Computed values

1. Sr$_2$Rh (Fm$\bar{3}$m, no. 225): HSE06 calculated energy gap 0.00 eV
2. ε-Cu$_3$Sn (Pmmn, no. 59): r2SCAN+D3(BJ)-ATM calculated energy gap 0.00 eV; vs experiment: Cu3Sn (phase not stated): band gap 0 eV (a metal, no gap)
3. CaYSeS (P4/mmm, no. 123), 1 + 1 superlattice: r2SCAN+SOC calculated energy gap 0.00 eV
4. Al2AsP (P-6m2), 1 + 1 superlattice: LDA calculated energy gap 0.00 eV
5. Hf$_2$IrPdSi$_2$ (P2$_1$/c, no. 14), 2 + 2 superlattice: HSE06 calculated energy gap 0.00 eV
6. Hf$_3$Zr$_3$GeBi$_2$ (P$\bar{6}$, no. 174), 1 + 1 superlattice: vdW-DF-cx calculated energy gap 0.00 eV
7. CaPbCu$_4$O$_6$ (Pmm2, no. 25), 1 + 1 superlattice: PBEsol calculated energy gap 0.00 eV
8. CoIrPt$_2$Cu$_2$ (Cm, no. 8), 2 + 2 superlattice: PBEsol calculated energy gap 0.00 eV
9. V$_3$Mo$_3$Sn$_2$ (R$\bar{3}$, no. 148), 2 + 2 superlattice: HSEsol calculated energy gap 0.00 eV
10. CaSn$_2$S$_3$ (P$\bar{3}$m1, no. 164): HSE06 calculated energy gap 0.89 eV
11. NaPoSe$_2$ (I4$_1$/amd, no. 141): MS2 calculated energy gap 0.00 eV
12. Li$_3$AgH$_4$Se$_2$S$_2$ (P2, no. 3), 2 + 2 superlattice: HSE06 calculated energy gap 3.61 eV
13. LaYFe$_2$C$_4$ (P1, no. 1), 1 + 1 superlattice: r2SCAN calculated energy gap 0.00 eV
14. Al$_2$SeSBrCl (Pm, no. 6), 1 + 1 superlattice: mTASK calculated energy gap 4.48 eV
15. trigonal ZnCd5SeSTe4 (P3m1), 2/2 superlattice: HSE06 calculated energy gap 1.14 eV
16. CaCdO$_2$ (P4/mmm, no. 123), 1 + 1 superlattice: LDA calculated energy gap 0.24 eV; vs experiment: Cd0.5Ca0.5O (alloy, Fm-3m): optical gap 2.83 eV
17. RuNiAu$_2$ (P4mm, no. 99): v2-sregTM calculated energy gap 0.00 eV
18. ZrTiO4 (P21/m), 4 + 4 superlattice: DD-r2SCANH calculated energy gap 4.69 eV; vs experiment: ZrTiO4 (alloy, Pbcn): band gap 3.65 eV (diffuse reflectance at room temperature)
19. 2H-TaS2 (P63/mmc): HISS calculated energy gap 0.00 eV
20. Pt$_3$PdCoNiGe$_6$ (Pm, no. 6): HSE12s calculated energy gap 0.00 eV
21. Mo$_3$MnInSnC$_2$ (P3m1, no. 156), 2 + 2 superlattice: r2SCAN calculated energy gap 0.00 eV
22. Ta$_3$Ti$_3$Ge$_2$ (R32, no. 155), 1 + 1 superlattice: HSE06 calculated energy gap 0.00 eV
23. Zr$_2$PtCo$_3$Si$_2$Ge$_2$ (Pm, no. 6), 2 + 2 superlattice: LDA calculated energy gap 0.00 eV
24. AgAuCu$_4$ (Amm2, no. 38), 1 + 1 superlattice: HSE06 calculated energy gap 0.00 eV